Sr$_2$ZnO$_2$Br$_2$ in C2/m, no. 12, biaxially strained by +1% in the (100) plane, cell otherwise fixed by GGA-PBEsol (remark: without LO-TO splitting) -> highest-frequency Γ mode without LO–TO splitting 683 cm⁻¹
InAlTe$_3$ in P2$_1$/m, no. 11 by r²SCAN -> electron effective mass m* 0.54 m0
SrPb$_3$S$_4$ in R-3m, no. 166, uniaxial [1-100] strain of +1% by r2SCAN+rVV10 -> energy relative to the unstrained structure 0.540 meV/atom, σ$_{uniaxial}$ (tensile > 0) 0.654 GPa
AgIn$_2$ in P4/mmm, no. 123 by LAK -> heat of formation -0.02 eV per atom
Sr$_2$SnO$_4$ in Cmce, no. 64, at 2.5 GPa by AM05 -> computed energy gap 3.12 eV; vs measured: Sr2SnO4 (Cmce) at ambient pressure: optical gap 4.6 eV (roughly, at an unstated temperature, by optical absorption)
ScAg$_5$Si in P4/mmm, no. 123 by rSCAN -> mean density of states in a window of roughly ±0.2 eV centred on E$_F$ 0.485 states/eV per atom
Ti4Co3Cu in Pmmm, +3% shear strain between [100] and [010] by r²SCAN (remark: doubtful) -> mean nearest-neighbour distance 2.573 Å, shortest Cu–neighbor distance in the first coordination shell 2.572 Å, longest Cu bond length in the first coordination shell 2.646 Å
LiZrRuSb in F-43m by vdW-DF-cx -> cell volume per atom 16.6 Å³ per atom
Sc$_3$Se$_2$S$_2$ in C2/m, no. 12 by HISS+SOC -> computed energy gap 0.00 eV
BeCN$_2$ in I-4m2, no. 119, uniaxial [001] strain of +2% by GGA-PBEsol -> lowest zone-centre optic mode frequency (negative when imaginary) 354.2 cm⁻¹, lattice contribution to the thermal conductivity normal to the c axis at room temperature 67.48 W/(m·K)
RuTiCN in Amm2, no. 38 by HISS -> cell volume per atom 9.7 Å³ per atom
CaCdF$_4$ in Pmmn, no. 59, superlattice, 2/2 stacking by r²SCAN -> average distance d$_{avg}$ from Cd to the 8 nearest atoms 2.340 Å
In2BN2P in Imm2 by GGA-PBEsol -> bulk elastic modulus 137 GPa
VAsP in C2/m, no. 12 by r²SCAN -> average V-site bond length (9 nearest neighbors) 2.546 Å
FeCuB2 in Imm2 by GGA-PBEsol -> cell volume per atom 8.9 Å³ per atom
YCrF$_6$ in R-3, no. 148, biaxially strained by -4.5% in the (0001) plane, cell otherwise fixed by PET-OMat-S (machine-learned potential) -> energy relative to the unstrained structure 4.009 meV/atom, mean biaxial stress (tension positive) -0.816 GPa